According to HSE06, gadolinium indate (GdInO₃) (P6₃cm) has a calculated smallest valence-to-conduction band separation at the same k-point of 3.67 eV.

At the HSE06 level, chalcopyrite ZnGeP2 (I-42d) shows a calculated smallest valence-to-conduction band separation at the same k-point of 2.04 eV. In the lab, ZnGeP2 (I-42d) shows a smallest direct gap of 2.39 eV (300 K, reflectance spectra).

At the HSE06 level, CdGa2GeO6 (R3) shows a calculated smallest valence-to-conduction band separation at the same k-point of 3.71 eV.

At the HSE06 level, Ag₂CuTaTe₄ (P4̄2m) shows a calculated smallest valence-to-conduction band separation at the same k-point of 2.26 eV and a calculated fundamental gap including spin–orbit effects of 1.72 eV.

At the HSE06 level, CsSc₂Br₆ (C2/m) shows a calculated smallest valence-to-conduction band separation at the same k-point of 1.58 eV.

At the HSE06 level, germanium monoarsenide (GeAs) (C2/m) shows a calculated smallest valence-to-conduction band separation at the same k-point of 0.73 eV and a calculated fundamental gap including spin–orbit effects of 0.71 eV. Experiment gives it a band gap of 0.8 eV (monoclinic layered, single crystal, 77 K, scanning tunnelling spectroscopy).

At the HSE06 level, BaPb2Br6 (P-31m) shows a calculated smallest valence-to-conduction band separation at the same k-point of 4.07 eV.

According to r2SCAN, beta-trigermanium tetranitride has a calculated smallest valence-to-conduction band separation at the same k-point of 2.67 eV.

At the HSEsol level, BiGeTe₃ (P3̄1m) shows a calculated smallest valence-to-conduction band separation at the same k-point of 0.78 eV, a calculated fundamental gap including spin–orbit effects of 0.10 eV, a ρ_calc of 6.61 g/cm³ and an energy above the lowest-energy combination of other phases of -21 meV per atom.

At the HSE06 level, GeS2 (I-42d) shows a calculated smallest valence-to-conduction band separation at the same k-point of 3.88 eV, a calculated fundamental gap including spin–orbit effects of 3.78 eV, a ρ_calc of 3.07 g/cm³ and an energy above the lowest-energy combination of other phases of 29 meV per atom. Measurements on GeS2 (orthorhombic, Fdd2) find a density of 3.01 g/cm³ (298 K). Measurements on GeS2 (phase not stated) find a band gap of 3.4 eV.

According to HSE06, KNd₂CuS₄ (Cmcm) (remark: 4f levels left out) has a calculated smallest valence-to-conduction band separation at the same k-point of 1.98 eV and a calculated fundamental gap including spin–orbit effects of 1.86 eV.

At the HSE06 level, AgAsS (Pnma) shows a calculated smallest valence-to-conduction band separation at the same k-point of 0.72 eV, a ρ_calc of 5.02 g/cm³ and an energy above the lowest-energy combination of other phases of 10 meV per atom.

According to HSE06, NiO (Fm-3m) has a calculated smallest valence-to-conduction band separation at the same k-point of 5.02 eV. In the lab, NiO (R-3m) shows a band gap of 4.0 eV (powder, O K-edge x-ray emission and absorption).

According to HSE06, IO3 (P-1) has a calculated smallest valence-to-conduction band separation at the same k-point of 3.52 eV.

According to HSE06, KSrBiHfO₆ (F4̄3m) has a calculated smallest valence-to-conduction band separation at the same k-point of 3.47 eV, a ρ_calc of 7.21 g/cm³ and an energy above the lowest-energy combination of other phases of 33 meV per atom.

At the HSE06 level, Sr₃CaHf₄O₁₂ (Pm) shows a calculated smallest valence-to-conduction band separation at the same k-point of 5.91 eV, a ρ_calc of 7.47 g/cm³ and an energy above the lowest-energy combination of other phases of 7 meV per atom.

According to HSE06, SrBiSbO₆ (P312) has a calculated smallest valence-to-conduction band separation at the same k-point of 3.44 eV.

According to HSE06, Ba₂GeS₄ (Pnma) has a calculated smallest valence-to-conduction band separation at the same k-point of 3.38 eV.

At the HSE06 level, CdAlBiTe (R3m) shows a calculated smallest valence-to-conduction band separation at the same k-point of 0.65 eV.

At the HSE06 level, wurtzstannite copper cadmium germanium sulfide shows a calculated smallest valence-to-conduction band separation at the same k-point of 1.72 eV. Experimentally, Cu2CdGeS4 (Pmn21) has a band gap of 2.05 eV (orthorhombic).

At the HSE06 level, orthorhombic barium metasilicate shows a calculated smallest valence-to-conduction band separation at the same k-point of 6.48 eV, a ρ_calc of 4.38 g/cm³ and an energy above the lowest-energy combination of other phases of 23 meV per atom. Experimentally, it has a density of 4.399 g/cm³ (orthorhombic, 298 K).

According to HSE06, Hf₂TiO₆ (Pbcn) has a calculated smallest valence-to-conduction band separation at the same k-point of 5.18 eV, a calculated fundamental gap including spin–orbit effects of 5.17 eV, a ρ_calc of 8.09 g/cm³ and an energy above the lowest-energy combination of other phases of 26 meV per atom.

According to HSE06, MgCdSi₂P₄ (I4̄) has a calculated smallest valence-to-conduction band separation at the same k-point of 2.12 eV, a calculated fundamental gap including spin–orbit effects of 2.11 eV, a ρ_calc of 3.13 g/cm³ and an energy above the lowest-energy combination of other phases of -2 meV per atom.

According to HSE06+D3, InSiSe₃ (P3̄1m) has a calculated smallest valence-to-conduction band separation at the same k-point of 2.23 eV, a calculated fundamental gap including spin–orbit effects of 1.62 eV, a ρ_calc of 5.34 g/cm³ and an energy above the lowest-energy combination of other phases of -58 meV per atom.

According to HSE06, ScSbTe₃ (P2₁/m) has a calculated smallest valence-to-conduction band separation at the same k-point of 1.19 eV.

At the HSE06 level, MnCr2S4 (C2/m) shows a calculated smallest valence-to-conduction band separation at the same k-point of 1.90 eV.

At the HSE06 level, CaZn2As2 (P-3m1) shows a calculated smallest valence-to-conduction band separation at the same k-point of 1.32 eV.

At the HSE06 level, SrWN₃ (P1) shows a calculated smallest valence-to-conduction band separation at the same k-point of 2.22 eV and a calculated fundamental gap including spin–orbit effects of 1.93 eV.

At the HSE06 level, AgCd₂InS₄ (Cm) shows a calculated smallest valence-to-conduction band separation at the same k-point of 1.26 eV, a ρ_calc of 4.74 g/cm³ and an energy above the lowest-energy combination of other phases of 24 meV per atom.

At the HSE06 level, Sr2AuSb (Fm-3m) shows a calculated smallest valence-to-conduction band separation at the same k-point of 0.98 eV and a calculated fundamental gap including spin–orbit effects of 0.71 eV.

At the HSE06 level, TiNbSbO₆ (Pna2₁) shows a calculated smallest valence-to-conduction band separation at the same k-point of 3.28 eV and a calculated fundamental gap including spin–orbit effects of 3.15 eV.

According to HSE06, CaAg2S2 (P-3m1) has a calculated smallest valence-to-conduction band separation at the same k-point of 1.86 eV.